r2SCAN meta-GGA gives orthorhombic TiEuLiO₄ in Pbcm (remark: has imaginary modes; without LO-TO splitting) a maximum zone-center phonon frequency (no LO-TO splitting) of 857 cm⁻¹. r²SCAN+rVV10 gives K2ZnBr4 in P21/m (remark: has imaginary modes; without LO-TO splitting) a maximum zone-center phonon frequency (no LO-TO splitting) of 227 cm⁻¹. r²SCAN+rVV10 predicts that GaGeS in R-3m (remark: without LO-TO splitting) has a maximum zone-center phonon frequency (no LO-TO splitting) of 330 cm⁻¹. r2SCAN meta-GGA predicts that BiTa3(PO4)6 in R3 (remark: without LO-TO splitting) has a maximum zone-center phonon frequency (no LO-TO splitting) of 1259 cm⁻¹. r2SCAN meta-GGA predicts that Y2Ti3O9 in Pnma (remark: has imaginary modes; without LO-TO splitting) has a maximum zone-center phonon frequency (no LO-TO splitting) of 833 cm⁻¹. r2SCAN meta-GGA gives orthorhombic lithium hexafluoroaluminate (remark: without LO-TO splitting) a maximum zone-center phonon frequency (no LO-TO splitting) of 694 cm⁻¹. r²SCAN+U predicts that cubic rubidium hexafluoromanganate(IV) (Rb₂MnF₆) in Fm3̄m (remark: without LO-TO splitting) has a maximum zone-center phonon frequency (no LO-TO splitting) of 623 cm⁻¹. In experiments on it, the highest zone-centre phonon is 630 cm⁻¹ (powder, infrared absorption in Nujol mull). r²SCAN+rVV10 gives tetragonal lanthanum oxyiodide (LaOI) in P4/nmm (remark: without LO-TO splitting) a maximum zone-center phonon frequency (no LO-TO splitting) of 460 cm⁻¹. r²SCAN+rVV10 predicts that tetragonal Ba₂HI₂F in P4̄m2 (remark: without LO-TO splitting) has a maximum zone-center phonon frequency (no LO-TO splitting) of 788 cm⁻¹. r2SCAN meta-GGA gives tetragonal Bi₂Ni₄Ti₃Sb₂ in I4̄2m (remark: without LO-TO splitting) a maximum zone-center phonon frequency (no LO-TO splitting) of 274 cm⁻¹. r²SCAN+rVV10 predicts that rhombohedral Ca₂P₂Se₆ in R3̄ (remark: without LO-TO splitting) has a maximum zone-center phonon frequency (no LO-TO splitting) of 488 cm⁻¹. r2SCAN meta-GGA predicts that Heusler MnRu₂Si in Fm3̄m (remark: without LO-TO splitting) has a maximum zone-center phonon frequency (no LO-TO splitting) of 310 cm⁻¹.